Computed values

Compound; Space group; Functional; Remark; Result; lab value
cubic sodium bromate (NaBrO3); P2_13; LDA; -; a-axis length 6.492 Å; a = 6.707 Å (single crystal, 298.2 K, X-ray diffraction)
cubic Mn3Al2Si3O12; Ia-3d; GGA-PBEsol; -; a-axis length 11.602 Å; a = 11.62 Å (spessartine)
orthorhombic yttrium fluoride; -; HSE06+D3; -; "a-axis length 6.328 Å; cell parameter along the b axis 6.833 Å; lattice parameter c 4.372 Å"; a = 6.354, b = 6.854, c = 4.395 Å (diffraction, on the paper's own axes)
otavite (cadmium carbonate); R-3c; GGA-PBE; -; "a-axis length 4.996 Å; lattice parameter c 16.634 Å"; a = 4.92, c = 16.295 Å (powder XRD)
orthorhombic LaNi12B6; Cmc2_1; revTPSS; -; "a-axis length 9.485 Å; cell parameter along the b axis 7.317 Å; lattice parameter c 10.947 Å"; a = 9.598, b = 7.414, c = 11.075 Å (diffraction, on the paper's own axes)
orthorhombic MoPt; Pmma; SCAN; -; "a-axis length 4.452 Å; cell parameter along the b axis 2.709 Å; lattice parameter c 4.926 Å"; a = 4.475, b = 2.729, c = 4.914 Å (on the paper's own axes)
A15 niobium-germanium; -; vdW-DF-cx; -; a-axis length 5.111 Å; a = 5.166 Å (β-W)
trigonal CsTa3O6(SeO3)2; P-3m1; BEEF-vdW; -; "a-axis length 5.611 Å; lattice parameter c 10.964 Å"; a = 5.515, c = 10.571 Å (293 K, diffraction)
orthorhombic titanium oxybromide (TiOBr); Pmmn; GGA-PBE; it relaxed far from the starting structure; "a-axis length 3.394 Å; cell parameter along the b axis 4.101 Å; lattice parameter c 9.122 Å"; a = 3.487, b = 3.787, c = 8.529 Å (diffraction, on the paper's own axes)
hcp Ho; P63/mmc; r²SCAN0; -; "a-axis length 3.591 Å; lattice parameter c 5.806 Å"; a = 3.576, c = 5.617 Å (hcp, 293 K)
hexagonal YNiAl; P-62m; GGA-PBEsol; -; "a-axis length 6.951 Å; lattice parameter c 3.790 Å"; a = 7.04, c = 3.84 Å (ZrNiAl type)
Cr2AlC MAX phase; P63/mmc; r²SCAN; -; "a-axis length 2.852 Å; lattice parameter c 12.795 Å"; a = 2.86, c = 12.8 Å
cubic lithium iodide; -; RPBE; -; a-axis length 6.143 Å; a = 6 Å (diffraction)
rock-salt cesium fluoride; -; revPBE; -; a-axis length 6.284 Å; a = 6.05 Å (rock salt, X-ray diffraction)
cubic Li2Pt3B; P4_332; AM05; -; a-axis length 6.748 Å; a = 6.755 Å (filled β-Mn type)
langbeinite-type thallium cadmium sulfate; -; r²SCAN+D4; -; a-axis length 10.303 Å; a = 10.385 Å (langbeinite)
thenardite-type cadmium orthosilicate; -; PBE0; -; "a-axis length 6.045 Å; cell parameter along the b axis 9.873 Å; lattice parameter c 11.808 Å"; a = 6.011 Å (single crystal, single-crystal X-ray diffraction, on the paper's own axes)
delta-aluminum oxyhydroxide; Pmn2_1; revTPSS; -; "a-axis length 2.845 Å; cell parameter along the b axis 4.269 Å; lattice parameter c 4.740 Å"; a = 2.83 Å (single crystal, 295 K, single-crystal X-ray diffraction, on the paper's own axes)
tetragonal SrC2; I4/mmm; HSE06+D3; -; "a-axis length 4.047 Å; lattice parameter c 6.735 Å"; a = 4.11, c = 6.68 Å (tetragonal)
Mn2SiO4; Pnma; r²SCAN; -; "a-axis length 10.535 Å; cell parameter along the b axis 6.250 Å; lattice parameter c 4.893 Å"; a = 10.596, b = 6.257, c = 4.902 Å (diffraction, on the paper's own axes)
cubic Pd2ZrIn; Fm-3m; vdW-DF3-opt2; -; a-axis length 6.573 Å; a = 6.553 Å (polycrystal, powder X-ray diffraction)
wulfenite (PbMoO4); I41/a; r²SCAN+D4; -; "a-axis length 5.463 Å; lattice parameter c 12.058 Å"; a = 5.434, c = 12.107 Å (diffraction)
YbVO4; I41/amd; BLYP; -; "a-axis length 7.212 Å; lattice parameter c 6.358 Å"; a = 7.02, c = 6.23 Å (ZrSiO4 type)
Mn5Si3-type Zr5Si3; -; HSE; -; "a-axis length 7.947 Å; lattice parameter c 5.589 Å"; a = 7.87, c = 5.547 Å (Mn5Si3 type)
monoclinic calcium metavanadate (CaV2O6); C2/m; vdW-DF-cx; -; "a-axis length 9.968 Å; cell parameter along the b axis 3.637 Å; lattice parameter c 7.126 Å; unit cell parameter beta 104.28 deg"; a = 10.063, b = 3.674, c = 7.04 Å (powder, synchrotron X-ray diffraction, on the paper's own axes)
monoclinic Ba2B6O9(OH)4; P2_1; GGA-PBE; -; "a-axis length 6.938 Å; cell parameter along the b axis 8.795 Å; lattice parameter c 8.594 Å; unit cell parameter beta 100.98 deg"; -
scheelite-type barium tungstate; -; vdW-DF-cx; -; "a-axis length 5.615 Å; lattice parameter c 12.618 Å"; a = 5.629, c = 12.728 Å (polycrystal, 97% dense, X-ray diffraction at room temperature)
1T-titanium disulfide; -; LAK; -; "a-axis length 3.467 Å; lattice parameter c 5.974 Å"; a = 3.407, c = 5.695 Å (CdI2 type, single crystal, X-ray diffraction)
cubic zinc disulfide (ZnS2); Pa-3; optB86b-vdW; -; a-axis length 5.950 Å; a = 5.954 Å (pyrite, synthesized under high pressure)
hexagonal Laves phase zirconium dialuminide; -; revTPSS; -; "a-axis length 5.264 Å; lattice parameter c 8.710 Å"; a = 5.282, c = 8.748 Å (Zn2Mg type)
chalcopyrite cadmium tin phosphide; I-42d; r²SCAN+D3; -; "a-axis length 5.904 Å; lattice parameter c 11.537 Å"; a = 5.901, c = 11.514 Å (chalcopyrite, 298 K)
orthorhombic SiS2; Ibam; PBE+D3; -; "a-axis length 5.407 Å; cell parameter along the b axis 9.565 Å; lattice parameter c 5.527 Å"; a = 5.564 Å (structure determination, on the paper's own axes)